DFT results

Q: What does r2SCAN give for BaY2O2 (barium yttrium oxide) (space group I4/mmm)?
A: The atomic volume is 29.2 Å3/atom.

Task: estimate the r2SCAN+rVV10 result for V3W3Si2 (vanadium tungsten silicide) (space group Pmm2).
Answer: atomic volume 13.7 Å3/atom

Q: What does HSE06 give for MnSb2O6 (space group P-31m)?
A: The atomic volume is 12.2 Å3/atom.
When it is measured, the volume is 12.16 Å³/atom (298 K, diffraction).

Q: What does r2SCAN give for PdSn intermetallic (space group Pm-3m)?
A: The atomic volume is 18.6 Å3/atom.
In the lab, PdSn (Pnma) shows a volume of 18.74 Å³/atom (diffraction).

Task: estimate the r2SCAN+U result for dorallcharite (Fe3H6O14S2Tl).
Answer: atomic volume 10.6 Å3/atom
Measurements on Fe3H6O14S2Tl (R32) find a volume of 10.48 Å³/atom (183 K, diffraction).

Task: estimate the r2SCAN result for MnRu3Si8 (manganese ruthenium silicide) (space group P4/mmm).
Answer: atomic volume 13.9 Å3/atom

Q: What does HSE06 give for wolframite InTaO4 (space group P2/c)?
A: The atomic volume is 12.1 Å3/atom.
As measured, it has a volume of 11.98 Å³/atom (diffraction).

Q: What does r2SCAN give for Ca2Ta2O7 (space group P21)?
A: The atomic volume is 12.8 Å3/atom.
When Ca2Ta2O7 (Fd-3m) is measured, the volume is 12.67 Å³/atom (diffraction).